{"compound": "ordered Sc0.25In0.25Al0.5N", "space_group": "P-4m2, tetragonal", "system": "external pressure of 10 GPa", "method": "r2SCAN", "computed smallest direct gap [eV]": 2.756}
{"compound": "BeAg2SnS4", "space_group": "I-4, tetragonal", "method": "B1WC", "computed smallest direct gap [eV]": 1.999}
{"compound": "Sr2HgO2Cl2", "space_group": "C2/m, monoclinic", "system": "+1% biaxial strain in (001), no Poisson relaxation", "method": "PBEsol", "computed smallest direct gap [eV]": 3.754}
{"compound": "NbIrSi", "space_group": "F-43m, cubic", "method": "evGW0@PBEsol", "computed smallest direct gap [eV]": 1.613}
{"compound": "TaNbCo2Si2", "space_group": "P-4m2", "system": "+0.75% biaxial strain in the (001) plane", "method": "HSE06", "remark": "doubtful: the step to a band edge, which was taken from another method's bands, may not hold here", "computed smallest direct gap [eV]": 2.015}
{"compound": "NbS2F2", "space_group": "P-1", "system": "at 1 GPa", "method": "r2SCAN", "computed smallest direct gap [eV]": 1.845}
{"compound": "Sc3AlN4", "space_group": "I4/mmm", "system": "+1% biaxial strain in the (001) plane", "method": "PBEsol", "computed smallest direct gap [eV]": 0.277}
{"compound": "ordered Ga0.5Al0.5N", "space_group": "R3m, rhombohedral", "system": "biaxial ε∥ = +2%, (0001) plane", "method": "WC", "computed smallest direct gap [eV]": 2.497}
{"compound": "Cu2ZnSnS4", "space_group": "I-4", "method": "HSE12s", "computed smallest direct gap [eV]": 1.740}
{"compound": "ordered PbS0.75Se0.25", "space_group": "I4/mmm, tetragonal", "method": "r²SCAN50+SOC", "computed smallest direct gap [eV]": 1.741}
{"compound": "SiGe", "space_group": "P21", "method": "HSE06", "computed smallest direct gap [eV]": 1.496}
{"compound": "Ag2CdSe4", "space_group": "I41/a, tetragonal", "system": "external pressure of 8 GPa", "method": "HSEsol", "computed smallest direct gap [eV]": 1.203}
{"compound": "GaAl2As3", "space_group": "I-4m2, tetragonal", "system": "biaxial ε∥ = -2.4%, (110) plane", "method": "HSE12", "computed smallest direct gap [eV]": 2.287}
{"compound": "GaAl2N3", "space_group": "P-3m1, trigonal", "system": "external pressure of 2 GPa", "method": "DSH", "computed smallest direct gap [eV]": 6.237, "measured": "GaAl2N3 (alloy, P63mc): band gap = 4.87 eV (film, optical transmittance and reflectance)"}
{"compound": "ordered BaZr0.5Ti0.5O3", "space_group": "Fm-3m, cubic", "system": "ε_[111] = -0.75%, uniaxial", "method": "r2SCAN", "computed smallest direct gap [eV]": 2.783}
{"compound": "CdTlPSe", "space_group": "R3m, rhombohedral", "system": "cell parameters taken from CdInPSe", "method": "HSE06", "computed smallest direct gap [eV]": 0.411}